First-principles data

Ti<sub>2</sub>NbAl<sub>5</sub> (space group #25) / hybrid DFT (HSE06) (remark: without LO-TO splitting) / highest zone-center phonon frequency: 363 cm-1
NiAs-type SnCu, +2% biaxial strain in the (0001) plane, other dimensions held / PET-MAD-S 1.6 (machine-learned potential) (remark: without LO-TO splitting) / highest zone-center phonon frequency: 217 cm-1
ZrSi2C3 (space group Imm2), -3% uniaxial strain along [010] / hybrid DFT (HSE06) (remark: without LO-TO splitting) / highest zone-center phonon frequency: 810 cm-1
Sc<sub>4</sub>Se<sub>3</sub>SCl<sub>4</sub> (space group #42), +2% biaxial strain in the (001) plane / r2SCAN+D3(BJ) (remark: without LO-TO splitting) / highest zone-center phonon frequency: 319 cm-1
ordered Cs<sub>0.5</sub>K<sub>0.5</sub>AuF<sub>4</sub> (space group #44) / PET-MAD-S 1.6 (machine-learned potential) (remark: without LO-TO splitting) / highest zone-center phonon frequency: 588 cm-1
NbW<sub>2</sub>Mo<sub>2</sub>C<sub>5</sub> (space group #156) / MACE-MPA-0 (machine-learned potential) (remark: without LO-TO splitting) / highest zone-center phonon frequency: 630 cm-1
Ga<sub>2</sub>InN<sub>2</sub>Sb (space group #8) / DFT (r2SCAN) (remark: without LO-TO splitting) / highest zone-center phonon frequency: 594 cm-1
ordered MgSe<sub>0.8</sub>Te<sub>0.2</sub> (space group #160) / hybrid DFT (HSE06) (remark: without LO-TO splitting) / highest zone-center phonon frequency: 331 cm-1
Zr<sub>2</sub>NbIr<sub>2</sub> (space group #71), on the lattice of Zr2NbCo2 / DFT (r2SCAN) (remark: without LO-TO splitting) / highest zone-center phonon frequency: 326 cm-1
CaYSe<sub>2</sub> (space group #123) / DFT (r2SCAN) (remark: without LO-TO splitting) / highest zone-center phonon frequency: 230 cm-1
TiGe<sub>3</sub>O<sub>8</sub> (space group #10) / DFT (r2SCAN) (remark: without LO-TO splitting) / highest zone-center phonon frequency: 844 cm-1
BaBi<sub>2</sub>B<sub>2</sub>O<sub>7</sub> (space group #155) / DFT (r2SCAN) (remark: without LO-TO splitting) / highest zone-center phonon frequency: 914 cm-1
BaSrFe2C6 (space group Fm-3m), on the lattice of BaSrFe2O6 / DFT (PBEsol) (remark: without LO-TO splitting) / highest zone-center phonon frequency: 716 cm-1
K<sub>2</sub>InH<sub>5</sub> (space group #123) / vdW-DF3-opt1 (remark: without LO-TO splitting) / highest zone-center phonon frequency: 1433 cm-1
ordered Cd<sub>0.25</sub>Hg<sub>0.75</sub>Te (space group #121), +6.75% shear strain between [001] and [110] / PET-OMat-S (machine-learned potential) (remark: without LO-TO splitting) / highest zone-center phonon frequency: 136 cm-1
Bi<sub>2</sub>S<sub>3</sub> (space group #12) / rVV10 (remark: doubtful: it relaxed to a cell whose proportions differ from the given one's by over 8%; without LO-TO splitting) / highest zone-center phonon frequency: 252 cm-1
FePd<sub>2</sub>Cu (space group #123) / DFT (r2SCAN) (remark: without LO-TO splitting) / highest zone-center phonon frequency: 253 cm-1
Ti<sub>2</sub>VSn (space group #123) / hybrid DFT (HSE06) (remark: without LO-TO splitting) / highest zone-center phonon frequency: 300 cm-1
L11 PtCu (space group R-3m), +4.5% biaxial strain in the (11-20) plane, other dimensions held / DFT (r2SCAN) (remark: without LO-TO splitting) / highest zone-center phonon frequency: 175 cm-1
Mg<sub>2</sub>CdN<sub>2</sub> (space group #12) / DFT (PBEsol) (remark: without LO-TO splitting) / highest zone-center phonon frequency: 624 cm-1
TiGeO<sub>4</sub> (space group #119) / DFT (PBEsol) (remark: without LO-TO splitting) / highest zone-center phonon frequency: 743 cm-1
LaRu<sub>2</sub>GeSi (space group #107) / PET-OMat-S (machine-learned potential) (remark: without LO-TO splitting) / highest zone-center phonon frequency: 379 cm-1
ZrTaNb<sub>2</sub>Ge<sub>2</sub> (space group #99) / DFT (PBEsol) (remark: without LO-TO splitting) / highest zone-center phonon frequency: 312 cm-1
CdO (space group #216) / DFT (PBEsol) (remark: without LO-TO splitting) / highest zone-center phonon frequency: 337 cm-1; vs experiment: CdO (rocksalt, Fm-3m): highest zone-centre phonon = 262 cm⁻¹ (infrared measurements)
SnSi5C6 (space group P3m1) / DFT (r2SCAN) (remark: without LO-TO splitting) / highest zone-center phonon frequency: 945 cm-1
LuZrTi2P2 (space group I4mm), +1.5% biaxial strain in the (001) plane, other dimensions held / DFT (r2SCAN) (remark: without LO-TO splitting) / highest zone-center phonon frequency: 338 cm-1
HfSn3Zr4P2 (space group Fmmm) / hybrid DFT (HSE06) (remark: without LO-TO splitting) / highest zone-center phonon frequency: 510 cm-1
TaW<sub>2</sub>N<sub>3</sub> (space group #155) / PET-OMat-S (machine-learned potential) (remark: without LO-TO splitting) / highest zone-center phonon frequency: 517 cm-1
Ga<sub>2</sub>S<sub>2</sub>Te (space group #109), +1.5% uniaxial strain along [100] / DFT (PBEsol) (remark: without LO-TO splitting) / highest zone-center phonon frequency: 375 cm-1
NbZn2Si (space group P4/mmm) / SevenNet-l3i5 (machine-learned potential) (remark: doubtful: it relaxed to a cell whose proportions differ from the given one's by over 8%; without LO-TO splitting) / highest zone-center phonon frequency: 324 cm-1
ordered GeS<sub>0.5</sub>Te<sub>1.5</sub> (space group #8), -0.8% biaxial strain in the (001) plane / r2SCAN+D3(BJ) (remark: without LO-TO splitting) / highest zone-center phonon frequency: 384 cm-1
CaSiF6 (space group R-3) / DFT (r2SCAN) (remark: without LO-TO splitting) / highest zone-center phonon frequency: 714 cm-1